DFT results

1. CoAuSi2 (Pmn21), neutral antisite silicon on the gold sublattice, supercell size: 32 atoms, reference: pure elements: DFT-r2SCAN formation energy 0.7 eV
2. Si4Ge3C (P-43m), bismuth incorporated on the silicon sublattice, on 1 of 16 sublattice sites: DFT-PBE N(E) within ~0.4 eV of EF 0.157 states/eV per atom
3. ordered Hf0.75Zr0.25O2 (Pmm2), neutral hafnium vacancy (site 2 of 2), calculated in a cell of 24 atoms: DFT-PBEsol average outward displacement of the defect's nearest neighbors 0.137 Å, maximum displacement of a host atom from its unrelaxed position 0.181 Å
4. SnSSe (P21/m): DFT (LDA) theoretical energy band gap 0.5 eV; vs experiment: SnSSe (alloy, P-3m1): band gap = 1.59 eV (nanostructure, diffuse reflectance)
5. SnSi4C5 (P3m1), neutral C vacancy (site 2 of 5), 30-atom cell, from the pure elements: DFT-PBEsol formation energy 0.0 eV
6. PdPtGe (P1), neutral Pt-on-Pd antisite (site 1 of 3), 27-atom cell: DFT-r2SCAN N(E) within ~0.4 eV of EF 0.216 states/eV per atom
7. TaNbC (C2/m), neutral antisite tantalum on the niobium sublattice, +1.5% biaxial strain in the (11-20) plane, 24-atom supercell: DFT-PBE theoretical E_gap (HOMO-LUMO) 0.000 eV
8. CoFe (Imma): DFT-PBE N(E) within ~0.2 eV of EF 0.683 states/eV per atom, ⟨vF⟩ 3.861 10⁵ m/s, degree of spin polarisation around EF -57.94 %, largest atomic spin magnetic moment 2.612 Bohr magnetons; vs experiment: Fe0.5Co0.5 (alloy): ordered moment = 2.9 μB (for Fe, neutron diffraction)